{"compound": "ZrHfSe2Te2", "space_group": "P2/m, monoclinic", "system": "-2.4% [001] uniaxial strain", "method": "rVV10", "DOS within ~0.2 eV of E_F [states/eV per atom]": 0.180, "E_strain [meV atom⁻¹]": 4.045, "uniaxial stress σ (positive in tension) [GPa]": -1.862}
{"compound": "Co3Fe", "space_group": "Cmmm, orthorhombic", "system": "(001) in-plane biaxial strain of +2.4%", "method": "GGA-PBEsol", "DOS within ~0.2 eV of E_F [states/eV per atom]": 1.031, "Fermi-surface average of v_F [10⁵ m/s]": 3.016, "spin polarization P close to the Fermi level [%]": -68.75, "highest spin moment of any atom [Bohr magnetons]": 2.533, "E_strain [meV atom⁻¹]": 16.18, "direction-averaged in-plane stress σ_ip (positive for tension) [GPa]": 9.559}
{"compound": "WHfO5", "space_group": "I4mm, tetragonal", "system": "under 6 GPa pressure", "method": "HSE06@PBE", "calculated E_gap [eV]": 3.38}
{"compound": "Sn2Si3C2Ge3", "space_group": "R3m, rhombohedral", "method": "GGA-PBEsol", "DOS within ~0.2 eV of E_F [states/eV per atom]": 0.177}
{"compound": "SnBi2PbO6", "space_group": "R3, rhombohedral", "method": "r²SCAN", "directionally averaged hole effective mass (harmonic mean) [mₑ]": 1.278}
{"compound": "TaTiO4", "space_group": "Cmmm, orthorhombic", "system": "under 7.5 GPa pressure", "method": "GGA-PBEsol", "cell length a [Å]": 6.562, "cell length b [Å]": 6.682, "unit-cell parameter c [Å]": 2.952, "density [g/cm³]": 7.514, "mean NN distance [Å]": 1.972, "minimum first-shell distance around O [Å]": 1.968}
{"compound": "Al6GaNAs6", "space_group": "Cm, monoclinic", "method": "PET-MAD-S 1.6 (machine-learned potential)", "V/N [Å³/atom]": 20.6}
{"compound": "Zn3CdSSe3", "space_group": "R3m, rhombohedral", "method": "LDA", "Θ_D (elastic) [K]": 263.3}
{"compound": "Ni4AgCuSn2", "space_group": "R-3m", "system": "+1.6% biaxial strain in the (0001) plane", "method": "LDA", "DOS within ~0.2 eV of E_F [states/eV per atom]": 0.592}
{"compound": "AlFeNAs", "space_group": "P3m1, trigonal", "method": "PET-OMat-S (machine-learned potential)", "remark": "not the ground state", "lowest Γ-point phonon frequency excluding acoustic modes (imaginary reported as negative) [1/cm]": 97.34}
{"compound": "LiAgO", "space_group": "P4/mmm", "method": "MACE-MPA-0 (machine-learned potential)", "enthalpy of formation [eV per atom]": -1.03}
{"compound": "SnSi4Ge5", "space_group": "R3m, rhombohedral", "system": "(0001) in-plane biaxial strain of -3%", "method": "GGA-PBE", "cell length a [Å]": 3.919, "unit-cell parameter c [Å]": 50.31, "density [g/cm³]": 4.423, "mean NN distance [Å]": 2.418, "minimum first-shell distance around Sn [Å]": 2.548, "distance from Sn to its farthest first-shell neighbor [Å]": 2.665}
{"compound": "MnB2O4F", "space_group": "P3_2, trigonal", "method": "r²SCAN", "magnetic moment [Bohr magnetons per atom]": 0.50}
{"compound": "rubidium chloride", "space_group": "Fm-3m, cubic", "system": "at the lattice parameters of KCl", "method": "r2SCAN+D3(BJ)", "Voigt–Reuss–Hill shear modulus [GPa]": 10.01, "E_VRH [GPa]": 27.66, "elastic constant C11 [GPa]": 98.40, "elastic constant C12 [GPa]": 9.40, "elastic constant C44 [GPa]": 0.99, "experimental value": "unstrained RbCl (cubic, Fm-3m): shear modulus 7.5 GPa (293 K, polycrystalline average calculated from single-crystal elastic data), Young's modulus 21 GPa (polycrystal, 293 K)"}
{"compound": "lead titanate", "space_group": "Amm2, orthorhombic", "system": "(001) in-plane biaxial strain of +2%", "method": "GLLB-SC", "calculated E_gap [eV]": 3.80}
{"compound": "SnCu4P4", "space_group": "P-43m, cubic", "method": "GGA-PBE", "V/N [Å³/atom]": 18.7}
{"compound": "Cu4Br3Cl", "space_group": "Pm-3m, cubic", "method": "PET-MAD-S 1.6 (machine-learned potential)", "longitudinal wave speed c_L in a polycrystal [km/s]": 3.659, "transverse acoustic velocity v_T in polycrystalline form [km/s]": 1.305, "Θ_D (elastic) [K]": 167.3}
{"compound": "karelianite (vanadium sesquioxide)", "method": "GGA-PBE", "remark": "doubtful", "DOS within ~0.2 eV of E_F [states/eV per atom]": 0.266, "spin polarization P close to the Fermi level [%]": 30.83}
{"compound": "VTa3O10", "space_group": "Pm, monoclinic", "system": "(001) in-plane biaxial strain of +3.6%", "method": "GLLB-SC", "remark": "doubtful", "CBM effective mass [mₑ]": 4.08}
{"compound": "La2FeScO6", "space_group": "P4/mmm", "method": "vdW-DF-C09", "remark": "doubtful", "highest spin moment of any atom [Bohr magnetons]": 2.169}
{"compound": "WTa3C4", "space_group": "C2/c, monoclinic", "system": "+0.8% [100] uniaxial strain", "method": "LDA", "distance from Ta to its farthest first-shell neighbor [Å]": 2.233, "mean lateral strain ε_lat [%]": -0.211}
{"compound": "Al2NAs", "space_group": "Cm, monoclinic", "method": "GGA-PBEsol", "DOS within ~0.4 eV of E_F [states/eV per atom]": 0.057}
{"compound": "ZnBi", "space_group": "Pbca", "system": "-0.8% biaxial strain in the (001) plane", "method": "SevenNet-l3i5 (machine-learned potential)", "V/N [Å³/atom]": 28.3, "experimental value": "unstrained ZnBi (P63mc): volume 33.44 Å³/atom (diffraction)"}
{"compound": "MoZrS4", "space_group": "P-6m2, hexagonal", "method": "rVV10", "enthalpy of formation [eV per atom]": -1.14}
{"compound": "CoW2Si", "space_group": "F-43m, cubic", "method": "RPBE", "enthalpy of formation [eV per atom]": 0.13}
{"compound": "ZnHgS2", "space_group": "P-4m2", "method": "PBE+D4", "enthalpy of formation [eV per atom]": -0.57}
{"compound": "MgLi", "space_group": "P4/mmm, tetragonal", "method": "PW91", "DOS within ~0.2 eV of E_F [states/eV per atom]": 0.414}
{"compound": "Ag2Mg", "space_group": "Immm, orthorhombic", "method": "WC", "calculated E_gap [eV]": 0.00}
{"compound": "PdNi3Sn2Si2", "space_group": "Pm", "system": "-1.5% biaxial strain in the (001) plane", "method": "GGA-PBEsol", "distance from Si to its farthest first-shell neighbor [Å]": 2.474, "lattice strain Δd/d_0 of the (001) planes [%]": 2.132}
{"compound": "SnGeSe4", "system": "sheet", "method": "HSE06+D3(BJ)", "VBM depth below vacuum [eV]": 6.23}
{"compound": "Cu4ClI3", "space_group": "Cm, monoclinic", "method": "vdW-DF", "CBM effective mass [mₑ]": 0.22}
{"compound": "NiCo3C2", "space_group": "Pm, monoclinic", "system": "(001) in-plane biaxial strain of +2.4%", "method": "RPBE", "V/N [Å³/atom]": 9.6}